DFT results

In experiments on Hg2SO4 (P2/c), a = 6.28, b = 4.427, c = 8.367 Å (X-ray diffraction, on the paper's own axes). We ran r2SCAN+D3(BJ) on Hg2SO4 (P2/c) (-0.8% uniaxial strain along [010]) and found that its lattice constant a is 6.341 Å, its lattice constant b is 4.359 Å, its lattice constant c is 8.397 Å, its density is 7.121 g/cm³, its mean distance to the nearest neighbour is 1.688 Å and its shortest distance from S to its first shell of neighbours is 1.457 Å.

We ran r2SCAN meta-GGA on monoclinic Al2Sc2YN5 (C2/m, #12) (-0.5% (001) biaxial strain) and found that its lattice constant a is 5.395 Å, its lattice constant b is 15.66 Å, its lattice constant c is 5.422 Å, its density is 4.647 g/cm³, its mean distance to the nearest neighbour is 2.131 Å and its shortest distance from Sc to its first shell of neighbours is 2.174 Å.

We ran r2SCAN+D3(BJ) on Bi2SbTe3 (P-3m1) (-1.5% uniaxial strain along [0001]) and found that its lattice constant a is 4.402 Å, its lattice constant c is 24.12 Å, its density is 7.567 g/cm³, its mean distance to the nearest neighbour is 3.073 Å, its shortest distance from Te to its first shell of neighbours is 3.057 Å and its longest distance from Te to its first shell of neighbours is 3.254 Å.

Measurements on Ga5RhU (P4/mmm) find a = 4.299, c = 6.8 Å (HoGa5Co type). We ran r2SCAN meta-GGA on tetragonal Ga5RhU (P4/mmm, #123) and found that its lattice constant a is 4.286 Å, its lattice constant c is 6.720 Å, its density is 9.274 g/cm³, its mean distance to the nearest neighbour is 2.648 Å, its shortest distance from U to its first shell of neighbours is 2.940 Å and its longest distance from U to its first shell of neighbours is 3.360 Å.

When CsCuAs (C2/m) (-0.5% biaxial strain in the (100) plane) is calculated with r2SCAN meta-GGA, the lattice constant a is 14.12 Å, the lattice constant b is 4.147 Å, the lattice constant c is 6.712 Å, the density is 4.813 g/cm³ and the strain normal to the (100) plane is 0.381 %.

We ran GGA-PBEsol on U3RuRh2Sn3 (P-6) and found that its lattice constant a is 7.229 Å, its lattice constant c is 3.988 Å, its density is 12.67 g/cm³, its mean distance to the nearest neighbour is 2.783 Å, its shortest distance from U to its first shell of neighbours is 2.913 Å and its longest distance from U to its first shell of neighbours is 3.319 Å.

When tetragonal TiHfS4 (I-4, #82) is calculated with GGA-PBEsol (remark: doubtful), the lattice constant a is 5.540 Å.

When unstrained SiO2 (amorphous, fused quartz) is measured, the density is 2200 kg/m³ (298 K). We ran GGA-PBEsol on cubic SiO2 (Ia-3d, #230) (+1.5% (111) biaxial strain) and found that its lattice constant a is 13.64 Å, its density is 1.888 g/cm³, its mean distance to the nearest neighbour is 1.622 Å, its shortest distance from O to its first shell of neighbours is 1.618 Å, its longest distance from O to its first shell of neighbours is 1.628 Å and its strain normal to the (111) plane is -1.616 %.

We ran GGA-PBEsol on tetragonal PdNiPt2Ge2 (P-4m2, #115) and found that its lattice constant a is 3.679 Å, its lattice constant c is 6.330 Å, its density is 13.58 g/cm³ and its mean distance to the nearest neighbour is 2.425 Å.

When trigonal Ti4HfTe10 (P-3m1, #164) is calculated with r2SCAN+D3(BJ), the lattice constant a is 3.824 Å, the lattice constant c is 32.75 Å, the density is 6.590 g/cm³ and the mean distance to the nearest neighbour is 2.786 Å.

We ran HSE06+D3 on triclinic C5H4N2O3Se2 (P-1, #2) (at 2 gigapascals) and found that its lattice constant a is 5.829 Å, its lattice constant b is 7.320 Å, its lattice constant c is 8.893 Å, its density is 2.857 g/cm³ and its mean distance to the nearest neighbour is 1.247 Å.

We ran HSE06 hybrid DFT on monoclinic YLa7O12 (Pm, #6) (+1.6% (001) biaxial strain) and found that its lattice constant a is 6.348 Å, its lattice constant b is 3.612 Å, its lattice constant c is 13.74 Å, its density is 6.606 g/cm³, its mean distance to the nearest neighbour is 2.388 Å and its shortest distance from La to its first shell of neighbours is 2.335 Å.